Formula, Symmetry, System, Functional, Remark, Result, expt.
Ge2SnSiO8, Pmmm, +2% uniaxial strain along [001], GGA-PBEsol, -, electron effective mass m* 0.24 m₀, -
FeSn2 intermetallic, #70, spins ferromagnetic, AM05, -, magnetization M 0.51 μB/atom, -
K2VCl3F, #71, spins ferromagnetic, GGA-PBEsol, -, calculated energy band gap 0.00 eV, -
monoclinic TaNi3, -, -, GGA-PBEsol, -, average volume per atom 11.9 Å³ per atom, TaNi3 (Pmmn): volume 12.34 Å³/atom (diffraction)
Ge2N2O, #36, +3.38% shear strain between [100] and [010], HSE, -, average nearest-neighbor distance 1.778 angstrom; shortest N–neighbor distance in the first coordination shell 1.816 angstrom; d_max from N to its first coordination shell 1.832 angstrom, -
B2 IrGa, -, -, optB88-vdW, -, average volume per atom 14.3 Å³ per atom, volume 13.55 Å³/atom (diffraction)
La2LuNiAl3Ge2, #38, -, r²SCAN, -, d_max from Ni to its first coordination shell 2.982 angstrom, -
Heusler Co2MnGa, -, "-2.4% uniaxial strain along [110], other dimensions held", GGA-PBEsol, -, μ_orb of the most magnetic element 0.016 μ_B; strain energy 8.329 meV/atom; applied uniaxial stress (σ > 0 for tension) -10.21 GPa, -
TaNbMo12 intermetallic, #148, +1.5% biaxial strain in the (0001) plane, HSE, -, density of states within about 0.4 eV of the Fermi energy 0.417 states/eV per atom, -
Y6ScInN8 (yttrium scandium indium nitride), #10, +1.6% uniaxial strain along [100], GGA-PBEsol, -, electron effective mass m* 0.21 m₀, -
Mn7Ga2O6 (manganese gallium oxide), #12, -, vdW-DF-C09, -, density of states within about 0.4 eV of the Fermi energy 0.534 states/eV per atom; spin polarization around the Fermi energy -6.08 %; maximum atom-resolved spin moment 3.839 μ_B, -
CVMo, P3m1, -, r²SCAN, -, cell length a 2.974 angstrom; length of lattice vector c 13.74 angstrom; crystal density 7.522 g cm⁻³; average nearest-neighbor distance 2.063 angstrom, -
CdHgSe2 (cadmium mercury selenide), #74, -, PET-OMAD-S (machine-learned potential), -, average volume per atom 22.8 Å³ per atom, -
C16H4F6P2Se2, #2, at 1.5 GPa, r2SCAN+D3(BJ), -, directional harmonic mean hole mass ⟨1/m_h*⟩⁻¹ 1.903 m₀, -
Ga5P3Se3, Pmm2, -, r²SCAN, -, cell length a 3.861 angstrom; cell parameter along the b axis 11.58 angstrom; length of lattice vector c 5.507 angstrom; crystal density 4.575 g cm⁻³; average nearest-neighbor distance 2.368 angstrom, -
B5P2AsSb2, #1, P1 order with 67% unlike pairs, r²SCAN, -, average volume per atom 14.4 Å³ per atom, -
TiReS4, P-3m1, -, r2SCAN+D3(BJ), -, crystal density 5.415 g cm⁻³; average nearest-neighbor distance 2.405 angstrom; cell length a 3.290 angstrom; length of lattice vector c 23.71 angstrom; average distance from the Ti site to its 6 nearest neighbors 2.422 angstrom, -
Cu2InAlS2Se2, #1, -, TASK, -, calculated min. direct gap 1.488 eV, -
Re2IrNi3Ga2, P-4m2, -, SevenNet-l3i5 (machine-learned potential), doubtful: it relaxed to a cell whose proportions differ from the given one's by over 8%, bulk modulus K 239 GPa, -
Ta4TiV3Fe4 intermetallic, #10, -, HSE, -, E_form 0.22 eV per atom, -
ScAuGa intermetallic, #12, -, r²SCAN, -, smallest separation between any gold atom and another atom 2.516 angstrom, -
Cu2Zn3Ga3 intermetallic, #155, -, PET-OMAD-S (machine-learned potential), -, average volume per atom 14.2 Å³ per atom, -
Cd3Be5S4Se4, #156, at 12 GPa, sX-LDA, -, calculated min. direct gap 1.054 eV, -
ZrTiO4 (zirconium titanium oxide), #119, -, GGA-PBEsol, -, average volume per atom 12.7 Å³ per atom, -
CuV3O8 (copper vanadium oxide), #12, -1% biaxial strain in the (010) plane, r2SCAN+D3(BJ), -, maximum atom-resolved spin moment 0.836 μ_B, -
Fe2Pt2PdNi, P4mm, -, EAM (force field), -, Hill shear modulus 54.81 GPa; VRH Young's modulus 150.1 GPa; elastic stiffness c11 288.6 GPa; elastic stiffness c12 125.5 GPa; elastic stiffness c13 174.0 GPa; elastic stiffness c33 202.6 GPa, -
Cs2ScI5 (cesium scandium iodide), #123, -, HSE12s, -, calculated min. direct gap 3.229 eV, -
RhIn2 intermetallic, #69, -, GGA-PBEsol, doubtful: it relaxed to a cell whose proportions differ from the given one's by over 8%, bulk modulus K 107 GPa, -
Ta4Nb7 intermetallic, #2, -, r²SCAN, -, average volume per atom 18.0 Å³ per atom, -
Ga2SnI6 (gallium tin iodide), #146, -, HSE06+D3, -, cell length a 7.468 angstrom; length of lattice vector c 23.95 angstrom; crystal density 4.390 g cm⁻³; average nearest-neighbor distance 2.634 angstrom, -
C12H12Cl4AgN2, #2, on the lattice of C12H12Cl4CuN2, r²SCAN, "doubtful: a missing or small moment may come from starting with too little spin, or none", density of states within about 0.4 eV of the Fermi energy 0.085 states/eV per atom, -
Y5O7 (yttrium oxide), #12, -, GGA-PBEsol, -, density of states within about 0.4 eV of the Fermi energy 0.126 states/eV per atom, -